Computed values

ZnS (P63mc), +1.6% biaxial strain in the (11-20) plane / Stillinger-Weber (force field) / volume per atom: 20.1 Å^3/atom; vs measured: unstrained ZnS (16-layer polytype, P63mc): volume 19.78 Å³/atom (diffraction)
SnMoO4F2 (Pmmm, orthorhombic) / PBE / volume per atom: 15.6 Å^3/atom
SrPbTi2O6 (I-42m, tetragonal) / MACE-MPA-0 (machine-learned potential) / volume per atom: 12.4 Å^3/atom
Ni2Al (P-3m1, trigonal), +3% uniaxial strain along [11-20] / PBEsol / volume per atom: 11.2 Å^3/atom